CsGdZnSe3 (Cmcm): theory against experiment

### Density
| source | value | notes |
|---|---|---|
| PBE | 5.15 g/cm³ | calculated |
| r2SCAN+rVV10 | 5.46 g/cm³ | calculated |
| experiment | 5.439 g/cm³ | orthorhombic, 153 K, X-ray density |

### Volume
| source | value | notes |
|---|---|---|
| PBE | 31.81 Å³/atom | calculated |
| r2SCAN+rVV10 | 30.06 Å³/atom | calculated |
| PBE+U | 31.95 Å³/atom | calculated |
| experiment | 30.14 Å³/atom | 153 K, diffraction |